First-principles data

Q: What does r2SCAN+D3 give for orthorhombic perovskite sodium manganese trifluoride?
A: The cell length a is 5.733 Å, the cell length b is 7.919 Å and the c-axis lattice parameter is 5.469 Å.
Experiment gives NaMnF3 (Pnma) a = 5.747, b = 8.004, c = 5.548 Å (diffraction, on the paper's own axes).

Q: What does HSE06 hybrid DFT give for BaGa2Si2O8 (#15)?
A: The cell length a is 13.527 Å, the cell length b is 13.287 Å, the c-axis lattice parameter is 8.758 Å and the β is 100.74 deg.

Q: What does AM05 give for LiCa3OsO6 (R-3c)?
A: The cell length a is 9.207 Å and the c-axis lattice parameter is 10.716 Å.
As measured, it has a = 9.274, c = 10.78 Å (290 K, diffraction).

Q: What does revPBE give for Rb2In2(Te4O10)(TeO3)2 (P-1)?
A: The cell length a is 5.925 Å, the cell length b is 8.053 Å, the c-axis lattice parameter is 11.485 Å, the unit-cell parameter α is 79.42 deg, the β is 89.78 deg and the angle between the a and b axes is 73.23 deg.

Q: What does GGA-PBEsol give for inverse spinel CuFe2O4 (Imma)?
A: The cell length a is 5.668 Å, the cell length b is 5.715 Å and the c-axis lattice parameter is 8.762 Å.

Q: What does HSE06 hybrid DFT give for hexagonal Mn5Si3 (P63/mcm)?
A: The cell length a is 7.153 Å and the c-axis lattice parameter is 4.954 Å.
In the lab, it shows a = 6.912, c = 4.81 Å (hexagonal).

Task: estimate the LAK result for hawleyite (cadmium sulfide).
Answer: cell length a 5.961 Å
In experiments on it, a = 5.82 Å (zincblende, 300 K).

Q: What does DFT-LDA give for dichromium nitride (Cr2N) (#162)?
A: The cell length a is 4.685 Å and the c-axis lattice parameter is 4.319 Å.
In the lab, it shows a = 4.76, c = 4.438 Å (hexagonal).

Task: estimate the HSE06 hybrid DFT result for NaLiHSiB3O8 (#14).
Answer: cell length a 6.779 Å, cell length b 13.852 Å, c-axis lattice parameter 7.729 Å and β 124.39 deg

Task: estimate the optB88-vdW result for defect chalcopyrite cadmium thiogallate (#82).
Answer: cell length a 5.581 Å and c-axis lattice parameter 10.307 Å
Experimentally, CdGa2S4 (I-4) has a = 5.577, c = 10.08 Å (defect chalcopyrite, 298 K).

Task: estimate the revPBE+D3 result for grossite (calcium dialuminate).
Answer: cell length a 12.827 Å, cell length b 8.911 Å, c-axis lattice parameter 5.463 Å and β 105.68 deg
When CaAl4O7 (C2/c) is measured, a = 12.894, b = 8.89, c = 5.449 Å (powder, X-ray diffraction, on the paper's own axes).

Task: estimate the optB88-vdW result for Cs3Cu2I5 (#62).
Answer: cell length a 10.149 Å, cell length b 11.619 Å and c-axis lattice parameter 14.201 Å
Measurements on it find a = 10.174, b = 11.653, c = 14.362 Å (diffraction, on the paper's own axes).

Task: estimate the RPBE result for AlVTe2O8 (#14) (remark: it relaxed far from the starting structure).
Answer: cell length a 9.435 Å, cell length b 4.975 Å, c-axis lattice parameter 18.125 Å and β 110.91 deg
As measured, AlVTe2O8 (P21/c) has a = 7.935 Å (298 K, X-ray diffraction, on the paper's own axes).

Q: What does HSEsol give for B2 HfRh?
A: The cell length a is 3.230 Å.
As measured, HfRh (Pm-3m) has a = 3.227 Å (experimental value quoted from Pearson's Handbook).

Task: estimate the rev-vdW-DF2 result for tetradymite-type Sb2Te2Se.
Answer: cell length a 4.233 Å and c-axis lattice parameter 29.880 Å
In experiments on it, a = 4.188, c = 29.937 Å (tetradymite type).

Task: estimate the LAK result for PrScO3 (Pnma).
Answer: cell length a 5.850 Å, cell length b 8.125 Å and c-axis lattice parameter 5.659 Å
In experiments on it, a = 5.78, b = 8.024, c = 5.607 Å (orthorhombic perovskite, Pnma setting, powder X-ray diffraction, on the paper's own axes).

Q: What does PBE0 give for lutetium (Lu) (#194)?
A: The cell length a is 3.521 Å and the c-axis lattice parameter is 5.671 Å.
As measured, Lu (P63/mmc) has a = 3.505 Å (hcp).

Task: estimate the vdW-DF2 result for zircon-type terbium vanadate.
Answer: cell length a 7.302 Å and c-axis lattice parameter 6.460 Å
In experiments on it, a = 7.177, c = 6.329 Å (diffraction).

Task: estimate the HSE06+D3 result for Re2C (#194).
Answer: cell length a 2.811 Å and c-axis lattice parameter 9.728 Å
In experiments on it, a = 2.842, c = 9.858 Å (powder XRD).

Task: estimate the HSEsol result for pyrite-type MnSe2 (Pa-3).
Answer: cell length a 6.367 Å
Measurements on MnSe2 (Pa-3) find a = 6.42 Å (pyrite).

Task: estimate the PBE+D3 result for tetragonal barium peroxide.
Answer: cell length a 3.808 Å and c-axis lattice parameter 6.847 Å
As measured, it has a = 3.79 Å (C11).

Q: What does BEEF-vdW give for monoclinic boron sulfide (#14)?
A: The cell length a is 4.355 Å, the cell length b is 10.888 Å, the c-axis lattice parameter is 19.278 Å and the β is 94.92 deg.

Q: What does rVV10 give for Li2In2GeSe6 (#9)?
A: The cell length a is 12.953 Å, the cell length b is 7.517 Å, the c-axis lattice parameter is 12.901 Å and the β is 110.49 deg.
In the lab, it shows a = 12.723, b = 7.453, c = 12.67 Å (single crystal, 296 K, single-crystal diffraction, on the paper's own axes).

Q: What does rev-vdW-DF2 give for brannerite-type magnesium metavanadate (#12)?
A: The cell length a is 9.363 Å, the cell length b is 3.461 Å, the c-axis lattice parameter is 6.773 Å and the β is 112.51 deg.
As measured, it has a = 9.279, b = 3.502, c = 6.731 Å (powder, X-ray diffraction, on the paper's own axes).

Task: estimate the r2SCAN+rVV10 result for orthorhombic Ag8SnSe6 (remark: it relaxed far from the starting structure).
Answer: cell length a 7.978 Å, cell length b 7.766 Å and c-axis lattice parameter 10.927 Å
In experiments on it, a = 11.07 Å (β', 298 K, on the paper's own axes).

Q: What does SCAN give for K3Nb2AsSe11 (#9)?
A: The cell length a is 15.006 Å, the cell length b is 13.106 Å, the c-axis lattice parameter is 9.982 Å and the β is 99.98 deg.

Task: estimate the SCAN result for PtHg (P4/mmm).
Answer: cell length a 2.958 Å and c-axis lattice parameter 3.946 Å
Measurements on it find a = 2.971, c = 3.825 Å (diffraction).

Q: What does optB88-vdW give for Pt5Se4 (#14)?
A: The cell length a is 6.684 Å, the cell length b is 4.691 Å, the c-axis lattice parameter is 11.330 Å and the β is 101.47 deg.
Measurements on Pt5Se4 (P21/c) find a = 6.584, b = 4.602, c = 11.1 Å (single crystal, X-ray diffraction, on the paper's own axes).

Task: estimate the GGA-PBEsol result for ytterbium hexaboride (YbB6) (#221).
Answer: cell length a 4.097 Å
Experimentally, it has a = 4.148 Å (CaB6 type, 300 K).

Task: estimate the DFT-LDA result for carlinite (thallium(I) sulfide).
Answer: cell length a 11.924 Å and c-axis lattice parameter 17.476 Å
Experiment gives it a = 12.2, c = 18.17 Å (distorted anti-CdI2 type).

Q: What does B3LYP give for yellow-phase cesium tin iodide (#62)?
A: The cell length a is 11.448 Å, the cell length b is 4.901 Å and the c-axis lattice parameter is 18.129 Å.
In the lab, it shows a = 10.35, b = 4.763, c = 17.684 Å (300 K, diffraction, on the paper's own axes).

Q: What does r2SCANh give for CaBi2 (#63)?
A: The cell length a is 4.754 Å, the cell length b is 17.291 Å and the c-axis lattice parameter is 4.535 Å.
Experiment gives it a = 4.697, b = 17.069, c = 4.613 Å (diffraction, on the paper's own axes).